Simulation summary

CsBa2Cr2F11 (I4/mmm); r2SCAN+U; maximum local spin magnetic moment μ_spin within a sphere: 2.39 μ_B
SrFeOSe (Pnma); DFT (r2SCAN); maximum local spin magnetic moment μ_spin within a sphere: 3.04 μ_B; total energy of the lowest non-AM ordering minus that of the lowest AM ordering: -2.0 meV per magnetic atom
Ag3MnSc3S8 (R-3m); DFT (r2SCAN); maximum local spin magnetic moment μ_spin within a sphere: 3.16 μ_B
SrFe2Al10 (Cmcm); DFT (r2SCAN); maximum local spin magnetic moment μ_spin within a sphere: 1.60 μ_B; avg. spin splitting (VBM − 1 eV to VBM): 0.044 eV; avg. spin splitting (CBM to CBM + 1 eV): 0.053 eV; largest transport spin polarization: 13 %; total energy of the lowest non-AM ordering minus that of the lowest AM ordering: 3.8 meV per magnetic atom
CsCoRuCl6 (C2); r2SCAN+U+rVV10; maximum local spin magnetic moment μ_spin within a sphere: 2.67 μ_B
Sc2ZrFe (Imm2); DFT (r2SCAN); maximum local spin magnetic moment μ_spin within a sphere: 1.53 μ_B
YZr2Ti2 (P4/mbm); DFT (r2SCAN); maximum local spin magnetic moment μ_spin within a sphere: 0.46 μ_B; avg. spin splitting (VBM − 1 eV to VBM): 0.029 eV; avg. spin splitting (CBM to CBM + 1 eV): 0.031 eV; largest transport spin polarization: 8 %
PtIrO4 (P2/m); DFT (r2SCAN); maximum local spin magnetic moment μ_spin within a sphere: 0.36 μ_B
W3Mn (Pm-3n); DFT (r2SCAN); maximum local spin magnetic moment μ_spin within a sphere: 2.86 μ_B; total energy of the lowest non-AM ordering minus that of the lowest AM ordering: -53 meV per magnetic atom
ZrFeIn5 (P4/mmm); DFT (r2SCAN); maximum local spin magnetic moment μ_spin within a sphere: 2.43 μ_B
Hf2ZrMn9 (R-3m); DFT (r2SCAN); maximum local spin magnetic moment μ_spin within a sphere: 3.36 μ_B
TaCoAu (Cmcm); DFT (r2SCAN); maximum local spin magnetic moment μ_spin within a sphere: 1.17 μ_B
TiRhGa (P63/mmc); DFT (r2SCAN); maximum local spin magnetic moment μ_spin within a sphere: 0.34 μ_B
FeBi2 (I4/mcm); DFT (r2SCAN); maximum local spin magnetic moment μ_spin within a sphere: 2.98 μ_B
CsUWO6 (Imma); r2SCAN+U; maximum local spin magnetic moment μ_spin within a sphere: 0.90 μ_B; total energy of the lowest non-AM ordering minus that of the lowest AM ordering: -0.6 meV per magnetic atom
spinel cobalt rhodium oxide; r2SCAN+U; maximum local spin magnetic moment μ_spin within a sphere: 2.48 μ_B [measured: ordered moment = 3.11 μB (cubic spinel, for Co, 4 K, neutron powder diffraction)]
AlCrTe4 (P2/m); r2SCAN+rVV10; maximum local spin magnetic moment μ_spin within a sphere: 2.98 μ_B
MnFe2SnC (C2/m); DFT (r2SCAN); maximum local spin magnetic moment μ_spin within a sphere: 2.84 μ_B
Nb2Fe3Ni (P63/mmc); DFT (r2SCAN); maximum local spin magnetic moment μ_spin within a sphere: 2.40 μ_B
Zn2MnPd2O8 (C2/m); DFT (r2SCAN); maximum local spin magnetic moment μ_spin within a sphere: 2.53 μ_B
AgCuFeF6 (C2/c); r2SCAN+U; maximum local spin magnetic moment μ_spin within a sphere: 4.05 μ_B
VRhPt (C2/m); DFT (r2SCAN); maximum local spin magnetic moment μ_spin within a sphere: 0.78 μ_B
CrCoRh (Cmcm); DFT (r2SCAN); maximum local spin magnetic moment μ_spin within a sphere: 2.58 μ_B
UPt (Cmcm); DFT (r2SCAN); maximum local spin magnetic moment μ_spin within a sphere: 2.29 μ_B; total energy of the lowest non-AM ordering minus that of the lowest AM ordering: -27 meV per magnetic atom
GaVI4 (P2/m); r2SCAN+U+rVV10; maximum local spin magnetic moment μ_spin within a sphere: 2.60 μ_B
Li2CrO2 (Immm); r2SCAN+U; maximum local spin magnetic moment μ_spin within a sphere: 2.90 μ_B
ScV2Pd9 (P4/mmm); DFT (r2SCAN); maximum local spin magnetic moment μ_spin within a sphere: 1.72 μ_B
BiMn2I8 (C2/m); r2SCAN+U+rVV10; maximum local spin magnetic moment μ_spin within a sphere: 4.46 μ_B
Hf2Fe2Si2C (C2/m); DFT (r2SCAN); maximum local spin magnetic moment μ_spin within a sphere: 0.54 μ_B
Sc2MgTi (P4/mmm); DFT (r2SCAN); maximum local spin magnetic moment μ_spin within a sphere: 1.15 μ_B
Gd3NCl6 (P-1); DFT (r2SCAN); maximum local spin magnetic moment μ_spin within a sphere: 6.85 μ_B
FeSiF6 (P-1); r2SCAN+U; maximum local spin magnetic moment μ_spin within a sphere: 3.51 μ_B